Simulation summary

According to DFT-r2SCAN, the (001) facet of calcium beryllium antimonide (Ca2BeSb2) in I-42d has a specific surface energy of 0.66 J/m^2.
According to DFT-HSE06, V2O5 in P4122 has an average volume per atom of 17.6 Å^3/atom. In the lab, V2O5 (Pmmn) shows a volume of 12.80 Å³/atom (292 K, diffraction).
At the DFT-r2SCAN level, La2CuO4 in Cmce shows a D_calc of 7.07 g/cm³, a decomposition energy ΔEd (compound minus competing phases) of 25 meV/atom and an E_coh of 6.15 eV atom⁻¹. In the lab, it shows a density of 7.03 g/cm³ (single crystal, annealed in N2).
At the DFT-r2SCAN level, LiB3N in P21/c shows an average volume per atom of 8.1 Å^3/atom.
At the DFT-r2SCAN level, Co3AuGa2 intermetallic in Pmma shows a bulk modulus B0 of 153 GPa.
According to DFT-r2SCAN, tungsten gold carbide (W9Au3C8) in P-6m2 has a magnetization M of 0.00 μ_B/atom.
According to DFT-r2SCAN, the (0001) surface of Y7ScO12 in R-3 has an E_vac − E_VBM of 4.93 eV.
At the r2SCAN+rVV10 level, cesium scandium hafnium sulfide (CsSc5Hf2S12) in C2/m shows an average volume per atom of 25.3 Å^3/atom.
According to DFT-r2SCAN, manganese iron germanide (Mn3FeGe2) in Ibam has an E_form of -0.16 eV atom⁻¹.
At the DFT-r2SCAN level, SrAl2O(BO3)2 in P21/m shows an average volume per atom of 12.0 Å^3/atom. Measurements on SrAl2O(BO3)2 (R32) find a volume of 13.84 Å³/atom (diffraction).
According to r2SCAN+rVV10, RbAsS6 in Pc (without spin polarization) has an average volume per atom of 27.8 Å^3/atom.
At the DFT-HSE06 level, HfGe2O6 in C2/c shows a computed direct gap Eg^dir of 5.96 eV.
At the DFT-r2SCAN level, CoV(BO3)2 in R-3 shows a D_calc of 4.28 g/cm³, a decomposition energy ΔEd (compound minus competing phases) of 40 meV/atom and an E_coh of 6.17 eV atom⁻¹.
At the DFT-r2SCAN level, Ta4NbWRe4 intermetallic in I4/mmm shows a magnetization M of 0.00 μ_B/atom.
At the DFT-HSE06 level, ordered Mg0.2Cd0.2Zn0.6O in P21/c shows an average volume per atom of 13.2 Å^3/atom.
According to DFT-r2SCAN, the (001) surface of Hf(CN2)2 in C2/c has a specific surface energy of 0.41 J/m^2.